Calculated properties

* Mo₃Si₄Ti₃ (#38): PET-MAD-S 1.6 (machine-learned potential) min. optical phonon freq. at Γ (imag. as negative) 113.7 cm^-1
* O₆RuSnSr₂ (#87): MACE-MPA-0 (machine-learned potential) min. optical phonon freq. at Γ (imag. as negative) -70.82 cm^-1
* alpha-MgCl2 (R-3m), at 2 GPa: PBE+D3(BJ) min. optical phonon freq. at Γ (imag. as negative) 166.5 cm^-1, relative permittivity ε_r (electronic contribution, averaged over directions) 3.023, isotropically averaged refractive index n(λ → ∞) 1.739, n_e − n_o -0.047 [experimental value: MgCl2 (R-3m) at ambient pressure: refractive index = 1.6]
* RuCuAl (F-43m): PET-OMat-S (machine-learned potential) min. optical phonon freq. at Γ (imag. as negative) 207.5 cm^-1
* AsGaIn₂Sb₂ (#156): PET-OMat-S (machine-learned potential) min. optical phonon freq. at Γ (imag. as negative) 22.84 cm^-1
* In4P3As (I-42m): PET-OMAD-S (machine-learned potential) min. optical phonon freq. at Γ (imag. as negative) 62.13 cm^-1
* BO₄Sb (#82): DFT (LDA) min. optical phonon freq. at Γ (imag. as negative) 184.3 cm^-1
* diamond (carbon), +0.75% biaxial strain parallel to (111): DFT-PBE min. optical phonon freq. at Γ (imag. as negative) 1266 cm^-1, relative permittivity ε_r (electronic contribution, averaged over directions) 5.882, isotropically averaged refractive index n(λ → ∞) 2.425, n_e − n_o -0.019 [experimental value: unstrained C (diamond, Fd-3m): electronic permittivity = 5.9, refractive index = 2.42 (visible light); unstrained C (graphite, P63/mmc): size of the birefringence = 0.5 (single crystal)]
* zirconium orthosilicate (#216), -1% biaxial strain parallel to (110): DFT (LDA) min. optical phonon freq. at Γ (imag. as negative) -59.56 cm^-1
* Si₂Th₃ (#127), +2% biaxial strain parallel to (100): DFT-r2SCAN min. optical phonon freq. at Γ (imag. as negative) 64.04 cm^-1
* Ac₂SnZn (#225), +0.5% biaxial strain parallel to (001): MACE-MPA-0 (machine-learned potential) min. optical phonon freq. at Γ (imag. as negative) 69.61 cm^-1
* boron nitride (#187), +3% biaxial strain parallel to (0001), zero out-of-plane strain: r2SCAN+rVV10 min. optical phonon freq. at Γ (imag. as negative) 58.51 cm^-1
* CoCu₂ (#164): PET-OMat-S (machine-learned potential) min. optical phonon freq. at Γ (imag. as negative) 101.5 cm^-1
* β-SbO2 (C2/c), +3% uniaxial strain along [100], other dimensions held: PET-OMAD-S+D3(BJ) (machine-learned potential) min. optical phonon freq. at Γ (imag. as negative) 75.56 cm^-1
* Mo₂Ni (#225): PET-OMat-S (machine-learned potential) min. optical phonon freq. at Γ (imag. as negative) 162.9 cm^-1
* lithium bismuthate (#167): DFT (LDA) min. optical phonon freq. at Γ (imag. as negative) -191.8 cm^-1
* AlAsPSb (#156): PET-OMAD-S (machine-learned potential) min. optical phonon freq. at Γ (imag. as negative) 48.93 cm^-1
* gallium(III) nitride: DFT-r2SCAN min. optical phonon freq. at Γ (imag. as negative) 142.4 cm^-1
* AlGaN₂ (#156): DFT-PBEsol min. optical phonon freq. at Γ (imag. as negative) 181.3 cm^-1, relative permittivity ε_r (electronic contribution, averaged over directions) 5.129, isotropically averaged refractive index n(λ → ∞) 2.265, n_e − n_o 0.040 [experimental value: Al0.5Ga0.5N (alloy, P63mc): electronic permittivity = 4.4 (film, in the basal plane, infrared ellipsometry)]
* BrCl₂K₃ (#164): DFT-PBEsol min. optical phonon freq. at Γ (imag. as negative) 90.83 cm^-1
* BrPSc₂ (#123): DFT-PBE min. optical phonon freq. at Γ (imag. as negative) 50.57 cm^-1
* AlB₂N₄Sc (#111): DFT-PBE min. optical phonon freq. at Γ (imag. as negative) 250.4 cm^-1, relative permittivity ε_r (electronic contribution, averaged over directions) 6.343, isotropically averaged refractive index n(λ → ∞) 2.518, n_e − n_o 0.150
* Fe₂MnPt₉ (#123): MACE-MPA-0 (machine-learned potential) min. optical phonon freq. at Γ (imag. as negative) 62.40 cm^-1
* titanium monosilicide (#65), +3% biaxial strain parallel to (001): DFT-PBEsol min. optical phonon freq. at Γ (imag. as negative) 139.6 cm^-1